Simulation summary

GeSb2Se4 (space group R3m), sheet, 1 layer / RPBE (remark: doubtful) / ionization energy 5.7 eV
HgZn3S2Te2 (space group P3m1), I substituting for Te (site 1 of 4), 1 in 12 / GGA-PBEsol (remark: doubtful) / net spin moment of the cell 0.291 μB / largest spin moment on one atom 0.023 μB
strontium thioaluminate (space group Cccm, #66) / HSE06 hybrid DFT / theoretical band gap 5.0 eV
γ''-Ni3Nb, (100)-oriented surface, 7.3 Å film / r2SCAN meta-GGA / work function 4.5 eV
HgSbSe3, 2D sheet / GGA-PBE / ionization energy 5.5 eV
NiPt (space group C2/m, #12), (100)-oriented surface, 4.4 Å film / GGA-PBE / work function 5.3 eV
CoMoGe2 (space group P2_1, #4), (100)-oriented surface, 4.8 Å film / GGA-PBEsol / mean distance to the nearest neighbour 2.437 Å / distance between the film's outermost nuclei 3.469 Å / shortest distance between two atoms 2.352 Å
tantalum arsenide (space group I4_1md, #109) / GGA-PBEsol / volume 17 Å³/atom
VSiC2 (space group P3m1, #156), point defect Bi_V (site 2 of 2), 25% Bi / DFT-LDA / density of states within about 0.4 eV of the Fermi level 0.274 states/eV per atom
ScNbC2 (space group R-3m, #166) / r2SCAN meta-GGA / density of states within about 0.4 eV of the Fermi level 0.154 states/eV per atom
alpha-zirconium nitride bromide, 2D sheet, 1 layer / MACE-MPA-0+D3(BJ) (machine-learned potential) / formation energy -1.8 eV/atom
Mg3ZnO4 (space group R-3m, #166), neutral point defect V_Mg (site 1 of 2), 32-atom cell / WC (remark: doubtful: the moment doesn't fit the electron count, so bands are partly filled on this k-mesh) / net spin moment of the cell 0.789 μB / largest spin moment on one atom 0.180 μB
HfZrS4 (space group P2/m), sheet, 3 layers / PBE+D3(BJ) / mean distance to the nearest neighbour 2.541 Å / height between the outermost atoms 14.42 Å / mean spacing of the layers 5.751 Å
Ge2SbGaTeSe4 (space group P3m1, #156) / rVV10 (remark: doubtful: the cell and its end members may not have kept one structure) / energy of mixing from Ge2SbGaTe5 and Ge2SbGaSe5 in the P3m1 structure 8.940 meV/atom
SnGe2Te3 (space group Cm, #8), (010)-oriented surface, 6.5 Å film / GGA-PBE / ionization energy 4.8 eV
In2NP (space group R3m, #160), (11-20)-oriented surface, 7.6 Å film / r2SCAN meta-GGA (remark: doubtful: it includes the strain energy of another functional's geometry) / surface energy 0.6 J/m2
MoCo2B4 (space group Immm), (100) surface, 4.5 Å film / GGA-PBE / mean distance to the nearest neighbour 1.912 Å / distance between the film's outermost nuclei 3.040 Å / shortest distance between two atoms 1.734 Å
Cd4ZnTe5 (space group R3m, #160), (11-20)-oriented surface, 9.1 Å film / HSE06 hybrid DFT / theoretical band gap 2.2 eV; vs measured: Cd0.8Zn0.2Te (alloy, F-43m): optical gap 1.57 eV (300 K, transmission cut-on energy, optical transmission)
Ni2Cu3 (space group C2/m, #12), (100)-oriented surface, 3.6 Å film / GGA-PBEsol / density of states within about 0.2 eV of the Fermi level 1.268 states/eV per atom
GaAl3As4 (space group Amm2, #38), neutral point defect Ga_i, 64-atom cell / r2SCAN meta-GGA / largest shift of a host atom 0.158 Å
titanium monosilicide (space group Cmmm, #65), neutral point defect V_Ti, 32-atom cell / GGA-PBEsol / mean outward shift of the defect site's first shell of neighbours -0.060 Å / largest shift of a host atom 0.143 Å
AlInN2 (space group R3m, #160), neutral point defect Al_i, 28-atom cell / r2SCAN meta-GGA / largest shift of a host atom 0.466 Å
VTaNbC3 (space group Imm2, #44), (010)-oriented surface, 4.4 Å film / PET-MAD-S 1.6 (machine-learned potential) / surface energy 1.8 J/m2
WTiO4 (space group Pmma, #51), (100)-oriented surface, 3.9 Å film / WC / surface energy 0.8 J/m2
Ta2NbW3 (space group Pm, #6) / revPBE / density of states within about 0.4 eV of the Fermi level 0.691 states/eV per atom
CdBe4S3Se2 (space group R3m, #160) / HSE06 hybrid DFT / theoretical band gap 3.1 eV
NaCl-type aluminum arsenide / LAK (remark: doubtful) / density of states within about 0.4 eV of the Fermi level 0.281 states/eV per atom
B2 AlCo / optB88-vdW / bulk modulus 182 GPa; vs measured: bulk modulus 162 GPa
Pd6AlBBi (space group P-6), neutral Pd vacancy (8-fold site), 27-atom cell / GGA-PBEsol / density of states within about 0.4 eV of the Fermi level 0.358 states/eV per atom
MoCrO4 (space group Cmmm, #65), (100)-oriented surface, 13.0 Å film / PET-OMat-S (machine-learned potential) (remark: not the ground state) / surface energy 1.8 J/m2
TiWGe2Si2 (space group C2) / GGA-PBE (remark: doubtful: it includes the strain energy of another functional's geometry) / formation energy -0.2 eV/atom
SrCu2Ge2 (space group I4/mmm), neutral Ge vacancy, 25-atom cell, from the pure elements / GGA-PBE (remark: doubtful: it includes the strain energy of another functional's geometry) / formation energy 1.8 eV